Simulation summary

Formula	Space group	System	Functional	Volume [Å^3/atom]	experiment
CoAl$_2$	I4/mmm	-	r2SCAN meta-GGA	12.5	-
ordered ZrHf$_{0.5}$Ti$_{1.5}$O	Imm2	-	vdW-DF2	16.4	-
Y6Zn3AlGa2	Immm	-	GGA-PBEsol	22.0	-
CCl4	I-42m	-	vdW-DF-cx	26.1	-
ordered Sr$_{2.5}$Ca$_{0.5}$Ag$_2$Li	C2/m	-	r2SCAN meta-GGA	30.8	-
NbIrGe	P$\bar{6}$m2	-	HISS+SOC	15.1	NbIrGe (Pnma): volume = 15.52 Å³/atom (diffraction)
RuAl$_3$	P$\bar{3}$m1	-	GGA-PBEsol	15.1	-
MgZr4Cu	P4/mmm	-	DFT-LDA	19.9	-
CaHOAt	C2/m	-	PET-MAD-S 1.6 (machine-learned potential)	22.8	-
CaMg$_2$Cu$_3$	P4/mmm	-	rMS-RPBEl	18.2	-
wurtzite zinc oxide	-	+1.6% biaxial strain in the (11-20) plane	GGA-PBEsol	12.0	unstrained ZnO (P63mc): volume = 11.90 Å³/atom (293 K, diffraction)
TiTa$_4$Mo	C2/m	+0.75% uniaxial strain along [100]	GGA-PBEsol	17.0	-
HfO$_2$ (hafnia)	P4$_2$/nmc	-	SCAN+rVV10	10.8	HfO2 (P21/c): volume = 11.53 Å³/atom (diffraction)
ordered BiSbS$_{0.5}$Se$_{0.5}$Te$_2$	Cm	+1% uniaxial strain along [001]	optPBE-vdW	32.9	-
ordered Ta$_{0.75}$Nb$_{0.25}$Ru	Imm2	-	GGA-PBEsol	15.5	-
ordered Ge$_{0.25}$Si$_{0.75}$	R$\bar{3}$	-	Tersoff (force field)	19.0	-
Mg$_3$In$_2$O$_6$	R3m	-	r2SCAN+D3(BJ)-ATM	12.7	-
Si (silicon)	C2/m	at 0.5 GPa	r2SCAN meta-GGA	20.8	Si (Fd-3m) at ambient pressure: volume = 20.02 Å³/atom (diffraction)
HfRh$_4$Zn$_2$Al	P4/mmm	-	GGA-PBEsol	14.0	-
Mg$_2$Si (magnesium silicide)	Fm$\bar{3}$m	+2% biaxial strain in the (111) plane	r2SCAN0	21.6	unstrained Mg2Si (Fm-3m): volume = 21.34 Å³/atom (diffraction)
SrAl$_2$C$_2$	P$\bar{3}$m1	+2.4% biaxial strain in the (0001) plane	r2SCAN meta-GGA	14.7	-
Li$_2$CaTiO$_4$	I$\bar{4}$2m	-	sX-LDA	10.3	-
ScSF	P4/nmm	-	Hartree-Fock+SOC	14.7	-
ZrSe2	P21/m	-	HSE06 hybrid DFT	23.3	-